Simulation summary

| Crystal | Space group | Case | measured | Method | Remark | Cell volume per atom [Å³/atom] |
|---|---|---|---|---|---|---|
| palladium diantimonide | Pa-3 | - | volume = 22.45 Å³/atom (diffraction) | DFT (PBE) | - | 23.6 |
| zirconium nitride | Fm-3m | under 9 GPa | ZrN (Fm-3m) at ambient pressure: volume = 11.99 Å³/atom (diffraction) | DFT (PBE) | - | 11.7 |
| AlGaNAs | P3m1 | - | - | PET-OMat-S (machine-learned potential) | - | 16.8 |
| PbHg2Zn2S5 | Imm2 | - | - | DFT (r2SCAN) | - | 24.4 |
| In3GaN4 | C2/m | (001) plane strained biaxially by -1.6% | - | PET-MAD-S 1.6 (machine-learned potential) | - | 11.6 |
| lithium oxide | Pn-3m | - | Li2O (Fm-3m): volume = 8.22 Å³/atom (diffraction) | DFT (PBEsol) | - | 11.8 |
| barium zinc oxysulfide | Cmcm | uniaxial strain ∥ [100]: -1% | unstrained BaZnOS (Cmcm): volume = 19.47 Å³/atom (240 K, diffraction) | PBEsol+U | - | 18.9 |
| mercurous iodide | Fm-3m | - | HgI (I4/mmm): volume = 34.92 Å³/atom (150 K, diffraction) | r²SCAN+D3(BJ) | doubtful | 33.2 |
| rhodium | Fm-3m | under 6 GPa | Rh (Fm-3m) at ambient pressure: volume = 13.75 Å³/atom (diffraction) | DFT (LDA) | - | 13.0 |
| MgCd4ZnS6 | P3m1 | (10-10) plane strained biaxially by -2.4% | - | PET-MAD-S 1.6 (machine-learned potential) | - | 23.4 |
| K2MnF4 | I4/mmm | - | - | DFT (r2SCAN) | - | 16.3 |
| Ge4WZrO8 | P2/m | - | - | PET-MAD-S 1.6 (machine-learned potential) | - | 14.4 |
| bütschliite K2CaC2O6 | - | (0001) plane strained biaxially by -1% | unstrained K2CaC2O6 (R-3m): volume = 13.76 Å³/atom (diffraction) | PET-OMAD-S (machine-learned potential) | - | 13.5 |
| Mg2HfZrO6 | P4/mmm | - | - | DFT (r2SCAN) | - | 13.5 |
| BaPd5 | P6/mmm | - | - | MACE-MPA-0 (machine-learned potential) | - | 20.2 |
| zinc-blende ZnS | F-43m | -1% biaxial strain in the (111) plane | unstrained ZnS (F-43m): volume = 20.51 Å³/atom (diffraction) | DFT (LDA) | - | 18.3 |
| Mg4Zn3O7 | R3m | under 2 GPa | - | CHGNet 0.3.0 (machine-learned potential) | - | 9.7 |
| Ca2Zn3O5 | Immm | under 4 GPa | - | DFT (PBE) | - | 11.9 |
| BiInSb2Te6 | R3m | under 1 GPa | - | DFT (LDA) | - | 30.6 |
| W2Nb3 | Fmmm | - | - | DFT (r2SCAN) | - | 17.0 |
| K3Au3Sb2 | R-3m | uniaxial strain ∥ [0001]: -1.5% | unstrained K3Au3Sb2 (R-3m): volume = 29.83 Å³/atom (diffraction) | DFT (PBE) | - | 31.8 |
| KScPb2O6 | Amm2 | under 12 GPa | - | DFT (PBEsol) | - | 13.7 |
| RbNbF3 | Pm-3m | - | - | DFT (PBE) | doubtful: a missing or small moment may come from starting with too little spin, or none | 16.5 |
| CsRbBiTlCl6 | F-43m | - | - | DFT (PBEsol) | - | 35.8 |
| WMo4C5 | Amm2 | (001) plane strained biaxially by -1.6% | - | DFT (PBEsol) | - | 10.0 |
| LaGa2N3 | P-3m1 | - | - | PET-OMAD-S (machine-learned potential) | - | 11.9 |
| BiInAsSb | R3m | - | - | DFT (PBEsol) | - | 26.9 |
| Cd2SeTe | R3m | - | - | DFT (PBE) | - | 33.1 |
| zirconium titanate | I-4m2 | uniaxial strain ∥ [001]: -3% | - | rigid-ion Morse (force field) | - | 12.7 |
| Mg4IBr7 | Cm | - | - | DFT (r2SCAN) | - | 27.4 |
| CdZnSe2 | P-4m2 | - | - | Stillinger-Weber (force field) | - | 25.1 |
| Pt2Al3 | P-3m1 | under 4 GPa | - | DFT (r2SCAN) | - | 15.6 |